tetradymite-type Sb2Te2Se (space group R-3m) was studied in r²SCAN+rVV10, where its longitudinal sound speed c_l equals 3.05 km s⁻¹, its v_T equals 1.80 km s⁻¹ and its Debye temperature equals 181 K.
In the lab, PtAs2 (Pa-3) shows a Debye temperature of 325 K (approximate). PtAs2 (space group Pa-3) was studied in r²SCAN+D4, where its longitudinal sound speed c_l equals 5.24 km s⁻¹, its v_T equals 3.08 km s⁻¹ and its Debye temperature equals 386 K.
In experiments on Bi2Te3 (R-3m), the longitudinal speed of sound is 2.8 km/s (polycrystal, 300 K, resonant ultrasound), the transverse speed of sound is 1.55 km/s (polycrystal, 300 K, resonant ultrasound) and the Debye temperature is 155 K (rhombohedral). rhombohedral Bi2Te3 (space group R-3m) was studied in r²SCAN+D4, where its longitudinal sound speed c_l equals 2.55 km s⁻¹, its v_T equals 1.50 km s⁻¹ and its Debye temperature equals 145 K.
Experiment gives AlP (F-43m) a Debye temperature of 687 K (300 K). zinc-blende AlP (space group F-43m) was studied in DFT (PBEsol), where its longitudinal sound speed c_l equals 7.92 km s⁻¹, its v_T equals 4.41 km s⁻¹ and its Debye temperature equals 530 K.
As measured, PtHg2 (P4/mmm) has a Debye temperature of 167 K (tetragonal, 199Hg Mössbauer recoil-free fraction). Within vdW-DF3-opt2, PtHg2 (space group P4/mmm) is found to have a longitudinal sound speed c_l of 3.01 km s⁻¹, a v_T of 1.37 km s⁻¹ and a Debye temperature of 159 K.
When CoSb3 (Im-3) is measured, the longitudinal speed of sound is 4590 m/s (skutterudite), the transverse speed of sound is 2.8 km/s (skutterudite, 298 K, 95% dense) and the Debye temperature is 307 K (from the speed of sound). CoSb3 (space group Im-3) was studied in r²SCAN+rVV10, where its longitudinal sound speed c_l equals 4.92 km s⁻¹, its v_T equals 2.96 km s⁻¹ and its Debye temperature equals 342 K.
As measured, InSb (F-43m) has a longitudinal speed of sound of 3.59 km/s (293 K), a transverse speed of sound of 1.91 km/s (293 K) and a Debye temperature of 205 K (zincblende, from elastic constants, referred to 0 K). Within MS2, zinc-blende InSb (space group F-43m) is found to have a longitudinal sound speed c_l of 3.51 km s⁻¹, a v_T of 1.92 km s⁻¹ and a Debye temperature of 193 K.
Experimentally, KF (Fm-3m) has a longitudinal speed of sound of 4.64 km/s (at 298 K), a transverse speed of sound of 2.59 km/s (at 298 K) and a Debye temperature of 335 K. Within revPBE, KF (space group Fm-3m) is found to have a longitudinal sound speed c_l of 4.33 km s⁻¹, a v_T of 2.52 km s⁻¹ and a Debye temperature of 300 K.
Experimentally, YNiC2 (Cm) has a Debye temperature of 582 K (calorimetric, relaxation calorimetry). Within revTPSS, YNiC2 (space group Amm2) is found to have a longitudinal sound speed c_l of 7.17 km s⁻¹, a v_T of 4.20 km s⁻¹ and a Debye temperature of 601 K.
Within revPBE, CeNi2Al3 (space group P6/mmm) is found to have a longitudinal sound speed c_l of 5.95 km s⁻¹, a v_T of 3.51 km s⁻¹ and a Debye temperature of 453 K.
As measured, Cr (Im-3m) has a longitudinal speed of sound of 6.5 km/s (298 K), a transverse speed of sound of 3980 m/s (A2 (bcc), 323 K) and a Debye temperature of 630 K (bcc). Within vdW-DF-cx, Cr (space group Im-3m) is found to have a longitudinal sound speed c_l of 7.27 km s⁻¹, a v_T of 4.18 km s⁻¹ and a Debye temperature of 610 K.
As measured, Ru (P63/mmc) has a longitudinal speed of sound of 6530 m/s (hcp, 293 K), a transverse speed of sound of 3668 m/s (polycrystal, 293 K) and a Debye temperature of 600 K (hexagonal). hcp Ru (space group P63/mmc) was studied in revPBE+D3, where its longitudinal sound speed c_l equals 7.11 km s⁻¹, its v_T equals 4.18 km s⁻¹ and its Debye temperature equals 582 K.
As measured, IrSb3 (Im-3) has a longitudinal speed of sound of 4675 m/s (skutterudite, 298 K, ultrasonic), a transverse speed of sound of 2717 m/s (skutterudite, 298 K, ultrasonic) and a Debye temperature of 303 K (skutterudite). Within AM05, IrSb3 (space group Im-3) is found to have a longitudinal sound speed c_l of 4.57 km s⁻¹, a v_T of 2.63 km s⁻¹ and a Debye temperature of 297 K.
As measured, FeSi (P213) has a Debye temperature of 680 K (B20, from elastic constants). Within vdW-DF2, B20 FeSi is found to have a longitudinal sound speed c_l of 7.32 km s⁻¹, a v_T of 4.36 km s⁻¹ and a Debye temperature of 632 K.
In the lab, AgGaS2 (I-42d) shows a Debye temperature of 255 K. chalcopyrite AgGaS2 was studied in BLYP, where its longitudinal sound speed c_l equals 4.32 km s⁻¹, its v_T equals 2.25 km s⁻¹ and its Debye temperature equals 259 K.
LuNiSi3 (space group Cmmm) was studied in r²SCAN+D4, where its longitudinal sound speed c_l equals 6.22 km s⁻¹, its v_T equals 3.74 km s⁻¹ and its Debye temperature equals 492 K.